With rSCAN, we obtain for GaAlO3 [R-3] a hole effective mass (harmonic mean over directions) of 1.628 m₀.
Calculations on Cd5HgS2Se4 [P3m1] with DFT-PBE (remark: doubtful: the gap is so narrow that the bands may be inverted) yield a hole effective mass (harmonic mean over directions) of 0.117 m₀.
Calculations on Cu2ScAlO4 [C2/m] (uniaxial strain ε = -0.5% along [010]) with DFT-PBE (remark: doubtful) yield a hole effective mass (harmonic mean over directions) of 1.226 m₀.
With PBE+D3(BJ), we obtain for SiO2 [P6222] (+2% biaxial strain in the (11-20) plane, other dimensions held) (remark: doubtful) a hole effective mass (harmonic mean over directions) of 2.647 m₀.
With DFT-PBEsol, we obtain for Zn3SeTe2 [I-4m2] (uniaxial strain ε = +2.4% along [001]) a hole effective mass (harmonic mean over directions) of 0.179 m₀, an E(ε) − E(0) of 2.068 meV atom⁻¹ and an axial stress under uniaxial loading (tensile positive) of 1.092 GPa.
Calculations on Ga5PAs4 [I-4m2] with DFT-PBEsol yield a hole effective mass (harmonic mean over directions) of 0.066 m₀.
With DFT (LDA), we obtain for ScGa2AlN4 [P3m1] (+3.6% equibiaxial strain in (0001), other strain components zero) a hole effective mass (harmonic mean over directions) of 1.899 m₀.
Calculations on willemite-II silicon nitride ((111) in-plane biaxial strain of +1.2%) with DFT-PBEsol (remark: doubtful) yield a hole effective mass (harmonic mean over directions) of 1.259 m₀ and an E(ε) − E(0) of 5.014 meV atom⁻¹.
Calculations on a sheet of Al2SeS with DFT (LDA) yield a hole effective mass (harmonic mean over directions) of 2.695 m₀.
With DFT-PBE, we obtain for HfSnO4 [Cmmm] (-0.8% biaxial strain in the (100) plane) (remark: doubtful) a hole effective mass (harmonic mean over directions) of 1.764 m₀.
Calculations on clinoenstatite (magnesium metasilicate) [P2_1/c] ((010) in-plane biaxial strain of +1.6%) with DFT-PBEsol (remark: doubtful) yield a hole effective mass (harmonic mean over directions) of 5.775 m₀.
With DFT-PBEsol, we obtain for Hf2ZrSiO8 [I-4m2] ((001) in-plane biaxial strain of +0.75%) (remark: doubtful) a hole effective mass (harmonic mean over directions) of 3.231 m₀.
With DFT (LDA), we obtain for GeSi2O6 [C222] (at 12 GPa) (remark: doubtful) a hole effective mass (harmonic mean over directions) of 1.760 m₀.
Calculations on Al4PAs3 [Pmm2] with r2SCAN+D3(BJ) (remark: doubtful) yield a hole effective mass (harmonic mean over directions) of 0.291 m₀.
With optB88-vdW, we obtain for Mo4S7Se [P3m1] (-0.5% biaxial strain in the (0001) plane) a hole effective mass (harmonic mean over directions) of 0.998 m₀.
Experimentally, Li2MnO3 (C2/m) has an ordered moment of 2.29 μB (for Mn, roughly, at 10 K, by neutron diffraction, on a single crystal). With DFT (LDA), we obtain for layered Li2MnO3 [C2/m] (+1.5% biaxial strain in the (001) plane) a hole effective mass (harmonic mean over directions) of 3.147 m₀, a largest atomic spin magnetic moment of 2.531 μB, an E(ε) − E(0) of 3.229 meV atom⁻¹ and a mean in-plane normal stress in the tension-positive convention of 4.869 GPa.
Calculations on Hf3TiO8 [I-42m] (uniaxial strain ε = -1.2% along [110]) with DFT-r2SCAN yield a hole effective mass (harmonic mean over directions) of 1.663 m₀, an E(ε) − E(0) of -0.295 meV atom⁻¹ and an axial stress under uniaxial loading (tensile positive) of 0.503 GPa.
Calculations on Mg2SnSiO6 [R3] (-1.5% biaxial strain in the (0001) plane) with PBEsol+D3(BJ) (remark: doubtful) yield a hole effective mass (harmonic mean over directions) of 1.947 m₀.
With rev-vdW-DF2, we obtain for MoWSSe3 [P3m1] (uniaxial strain ε = +3% along [0001]) a hole effective mass (harmonic mean over directions) of 1.020 m₀, an E(ε) − E(0) of 2.043 meV atom⁻¹ and an axial stress under uniaxial loading (tensile positive) of 1.139 GPa.
Calculations on TlKMnF4 [I4mm] with DFT-r2SCAN yield a hole effective mass (harmonic mean over directions) of 1.237 m₀ and a largest atomic spin magnetic moment of 4.607 μB.
With DFT (LDA), we obtain for GeSiN2O [Cc] ((100) in-plane biaxial strain of +1%) (remark: doubtful) a hole effective mass (harmonic mean over directions) of 4.498 m₀.
With GLLB-SC, we obtain for Ca2ZnN2 [I4/mmm] ((001) in-plane biaxial strain of +2.4%) a hole effective mass (harmonic mean over directions) of 0.945 m₀.
Calculations on Na2TaNbO6 [R3] with DFT (LDA) (remark: doubtful) yield a hole effective mass (harmonic mean over directions) of 3.088 m₀.
Calculations on HfSi2O6 [C2] with DFT-PBE yield a hole effective mass (harmonic mean over directions) of 3.941 m₀.